Simulation summary

Compound & Symmetry & Case & Method & Remark & Result & observed \\
\hline
Ge$_2$N$_2$O & Cmc2$_1$ & -1.5% [001] uniaxial strain & GLLB-SC & - & electron effective mass 0.34 m_e & - \\
H$_4$SnN$_2$F$_2$ & C2/m & - & LDA & - & volume 8.7 Å³/atom & volume = 9.46 Å³/atom (293 K, diffraction) \\
TaNbN2 & Pmm2 & +1.2% biaxial strain in the (100) plane & PBE & - & lattice constant a 2.879 Å; lattice constant b 2.992 Å; lattice constant c 15.54 Å; density 11.23 g/cm³; mean distance to the nearest neighbour 2.243 Å; shortest distance from Ta to its first shell of neighbours 2.227 Å & - \\
rock-salt MgS & Fm$\bar{3}$m & - & MACE-MPA-0 (machine-learned potential) & - & bulk modulus 75 GPa & bulk modulus = 78.9 GPa \\
WReO6 & - & sheet, on the lattice of WMoO6 & PBEsol & - & mean distance to the nearest neighbour 1.812 Å; height between the outermost atoms 6.300 Å; mean distance from the Re site to its 5 nearest neighbours 1.870 Å & - \\
HgBe$_3$S$_4$ & Pm & P = 4.5 GPa & PBEsol & - & hole mass (harmonic mean over directions) 0.574 m_e & - \\
SiGe & Cm & - & PBE & - & volume 22.0 Å³/atom & - \\
Ag$_2$AuBi & F$\bar{4}$3m & - & PBE & without LO-TO splitting & highest zone-center phonon 86 cm-1 & - \\
Cd2Hg2SeTe3 & R3m & - & PBE & - & volume 34.9 Å³/atom & - \\
Ti$_3$AuC & Pm$\bar{3}$m & - & optB88-vdW & - & formation energy -0.72 eV/atom & - \\
Co$_3$Pd & C2/m & - & PBEsol & doubtful: it includes the strain energy of another functional's geometry & formation energy 0.10 eV/atom & - \\
TaVMoSi$_6$ & P2 & P = 1.5 GPa & PBEsol+SOC & - & calculated band gap 0.00 eV & - \\